Computed values

- Sn2BO3Br [P321, no. 150]: optB88-vdW calculated band gap Eg 2.61 eV
- Al3BNP3 [Cm, no. 8]: DFT-HSE06 ΔEf -0.48 eV/atom
- Hg3AsClI2 [Pm, no. 6]: PET-MAD-S 1.6 (machine-learned potential) Voigt–Reuss–Hill shear modulus 7.90 GPa, Young's modulus E in the Hill approximation 20.90 GPa, isotropic Poisson ratio (VRH) 0.323, polycrystalline longitudinal elastic wave velocity vl 2.097 km/s, speed of sound (shear waves, polycrystal) 1.074 km/s, Debye temperature from elastic wave velocities 111.2 K
- TiCoAgCu [P4mm, no. 99]: DFT (LDA) (remark: doubtful: it includes the strain energy of another functional's geometry) ΔEf -0.04 eV/atom
- Mg2Al2Te4Se [P-3m1, no. 164], uniaxial strain ε = -1% along [1-100]: HSE06+D3 V/N 28.2 Å³ per atom
- Y2CSe [P63/mmc, no. 194]: DFT-HSE06 (remark: without LO-TO splitting) highest optical phonon frequency at Γ 544 cm^-1
- AgLiHgSiTe4 [I-4]: DFT-HSE06 (remark: without LO-TO splitting) highest optical phonon frequency at Γ 372 cm^-1
- K2AgTlI4 [P2/m, no. 10]: DFT-HSE06 calculated band gap Eg 3.45 eV
- rock-salt HfN [Fm-3m], +1% biaxial strain in the (111) plane: r2SCAN+D3(BJ)-ATM+SOC calculated band gap Eg 0.00 eV [measured: unstrained HfN (Fm-3m): band gap = 0 eV (a metal, no gap)]
- SrZnGaN [P4/nmm]: DFT-r2SCAN phonon contribution to the basal-plane electrical resistivity at 300 K 11.32 micro-ohm cm, e-ph resistivity at 300 K (I ∥ c) 84.44 micro-ohm cm, electron-phonon coupling constant λ 0.414, mean free path of electrons at 300 K 10.14 nm
- BaSrAs2 [P-6m2, no. 187]: DFT-HSE06 calculated band gap Eg 0.71 eV
- VMoAs2 [P-3m1, no. 164]: DFT-PBEsol K0 181 GPa
- TaWS2Se2 [P3m1, no. 156]: r2SCAN+rVV10 ΔEf -0.91 eV/atom
- Pb2ZnSnTe4 [R-3m, no. 166], using the Pb2CdSnTe4 cell parameters: DFT-PBEsol electronic DOS in a window of about ±0.2 eV centered on the Fermi energy 0.065 states/eV per atom
- Hf2NiAl3 [R-3m, no. 166]: DFT-PBEsol ΔEf -0.54 eV/atom
- W2Al2S7O [Imm2]: DFT-PBEsol (remark: doubtful: the cell and its end members may not have kept one structure) ΔH_mix relative to WAlO4 (Cmmm) and WAlS4 (Cmmm) 36.65 meV/atom